| Formula | Space group | System | Theory | Cell volume per atom [Å3/atom] | lab value |
|---|---|---|---|---|---|
| Rb2HfClBr5 | I4mm | - | hybrid DFT (HSE06) | 35.0 | - |
| ScNbRuIn | P4mm, no. 99 | ε_[100] = +0.8%, uniaxial | DFT-PBEsol | 18.2 | - |
| NbCoCu<sub>4</sub> | F-43m, no. 216 | - | HSEsol | 12.0 | - |
| Ni8Zn | I4/mmm | - | hybrid DFT (HSE06) | 11.3 | - |
| NaP<sub>3</sub>O<sub>8</sub> | C2/m, no. 12 | - | DFT (r2SCAN) | 10.9 | - |
| AgH<sub>4</sub>WNO<sub>4</sub> | I-4, no. 82 | - | PET-OMAD-S+D3(BJ) (machine-learned potential) | 12.3 | - |
| Cd<sub>3</sub>SbBr<sub>3</sub> | Pm, no. 6 | - | MS-PBEl | 39.3 | - |
| K<sub>2</sub>SrMnV<sub>2</sub>O<sub>8</sub> | P-3m1, no. 164 | - | PET-OMat-S (machine-learned potential) | 15.0 | - |
| ordered Ti<sub>1.5</sub>Hf<sub>1.5</sub>C<sub>2</sub> | P3m1, no. 156 | - | DFT-PBEsol | 13.6 | - |
| Nb<sub>2</sub>V<sub>2</sub>CN<sub>3</sub> | Cmmm, no. 65 | - | DFT-PBEsol | 9.7 | - |
| Rh<sub>2</sub>Co<sub>3</sub>PtAl<sub>2</sub> | Pmmm, no. 47 | - | DFT (r2SCAN) | 13.1 | - |
| high-temperature BaSiO<sub>3</sub> | - | - | CHGNet 0.3.0 (machine-learned potential) | 16.8 | - |
| LaAu<sub>2</sub>Li<sub>2</sub> | I4/mmm, no. 139 | - | GAM | 23.2 | - |
| UAs | P6<sub>3</sub>/mmc, no. 194 | initially NiAs-type | DFT (LDA) | 22.7 | UAs (Fm-3m): volume = 23.96 Å³/atom (diffraction) |
| MgBePb<sub>4</sub>S<sub>6</sub> | Cm, no. 8 | - | hybrid DFT (HSE06) | 26.3 | - |
| TaNiGe | P-62m, no. 189 | - | DFT (r2SCAN) | 14.1 | - |